AlTi₆O₃(101̄3) surface (space group P6₃/mmc, hexagonal) by r2SCAN → surface energy 2.06 J m⁻²
cubic germanium monosulfide (space group Fm3̄m, cubic) by r²SCAN+rVV10 → volume per atom 19.4 A^3/atom [measured: GeS (Pnma): volume 20.48 Å³/atom (diffraction)]
Zn₂BPN₄ (space group I4̄, tetragonal) by r2SCAN → magnetization M 0.00 μB/atom
HfMn₂N (space group P4/nmm, tetragonal) by r2SCAN → theoretical E_gap 0.00 eV
La₂BeGeO₆ (space group Fm3̄m, cubic) by HSE06 → theoretical E_gap 5.00 eV
Aurivillius-phase Bi₂W₂O₉ (space group Pbcn, orthorhombic) by r2SCAN → mass density 8.73 g cm⁻³, E_compound − E_competing phases -4 meV per atom, atomisation energy per atom 5.54 eV atom⁻¹
Na2Ti3Te2 (space group I4/mmm) by r²SCAN+rVV10 → magnetization M 0.00 μB/atom
CaHf(PO4)2 (space group Pnma) by HSE06 → volume per atom 12.8 A^3/atom
GaCH3Te (space group C2) by r²SCAN+rVV10 → E_f -0.28 eV atom⁻¹
Cu₂Ti₈O₁₇ (space group P1̄, triclinic) by r²SCAN+U → shear modulus 24 GPa, Young's modulus 62 GPa
Pt₈Ag₁₄F (space group P2/m, monoclinic) by r2SCAN → mass density 13.71 g cm⁻³, E_compound − E_competing phases 43 meV per atom, electronic density of states at the Fermi level N(EF) 0.35 per eV per atom
TiGe(210) surface (space group Pnma, orthorhombic) by r2SCAN → work function 4.35 eV
ordered Cd₀.₅Zn₀.₅Te (space group Pna2₁, orthorhombic) by HSE06+D3 → magnetization M 0.00 μB/atom
Mg₂Ga₂Al₄O₁₁ (space group C2/m, monoclinic) by r2SCAN → theoretical Eg (direct) 4.23 eV
monoclinic aluminum niobate by HSE06 → theoretical Eg (direct) 5.37 eV
BaNi₃O₇ (space group R3̄, rhombohedral) by r²SCAN+U → E_f -1.20 eV atom⁻¹
Np₂P₂H (space group Ibam, orthorhombic) by r2SCAN → largest site-resolved magnetic moment 3.04 Bohr magnetons, net magnetization 0.87 T, spin polarization ratio at the Fermi energy (absolute value) 95 %, E(lowest non-FM order) − E(FM) 32 meV per magnetic atom
Ca₃Ir₈Ge₄As₄ (space group P4/mmm, tetragonal) by PBEsol → shear modulus 42 GPa, Young's modulus 109 GPa
PbLa₂Se₄ (space group I4̄2d, tetragonal) by r²SCAN+rVV10 → mass density 7.04 g cm⁻³, E_compound − E_competing phases 9 meV per atom, atomisation energy per atom 5.06 eV atom⁻¹
Ta4N5 (space group I4/m), (001) surface by r2SCAN → work function 2.92 eV
CsTi₂W₈Si₂₀N₄₀ (space group Pm, monoclinic) by r2SCAN → magnetization M 0.00 μB/atom
HoWO₄Cl (space group P4/nmm, tetragonal) by G₀W₀@r²SCAN (remark: 4f levels left out) → lowest direct QP gap from one-shot GW starting from r2SCAN 7.03 eV, Eg,dir − Eg (G0W0 on r2SCAN) 0.00 eV
defect chalcopyrite cadmium thioaluminate (space group I4̄, tetragonal) by r²SCAN+rVV10 → volume per atom 22.3 A^3/atom [measured: volume 22.82 Å³/atom (diffraction)]
Dy₃NiPd (space group C2/m, monoclinic) by r2SCAN → bulk modulus K 67 GPa
silica (SiO₂) (space group P3₁21, trigonal) by HSE06 → theoretical E_gap 7.87 eV [measured: band gap 9.0 eV (quartz, approximate)]
CaInPTe (space group P6₃mc, hexagonal) by r²SCAN+rVV10 → bulk modulus K 49 GPa
YCuO2 (space group P63/mmc), face: (1 0 12) by r²SCAN+U, with faces that a learned potential relaxed and DFT didn't → energy of formation of a 5 nm nanocrystal based on surface slabs optimised with an ML potential instead of DFT -2.523 eV atom⁻¹
BaSn₃O₄ (space group P6̄2c, hexagonal) by r2SCAN → magnetization M 0.00 μB/atom
TaW₄ (space group I4/m, tetragonal) by r2SCAN → E_f -0.08 eV atom⁻¹
HfSn₂O₄ (space group P2₁/c, monoclinic) by HSE06 → theoretical E_gap 1.34 eV
Be2BPN4 (space group I-42m) by r2SCAN → r2SCAN-calculated ε_inf 4.40
AgBeAlTe₃ (space group P2₁, monoclinic), carriers: holes by HSE06 with spin-orbit coupling where it matters, at 300 K → valence-band DOS effective mass md* from HSE06 0.53 m_0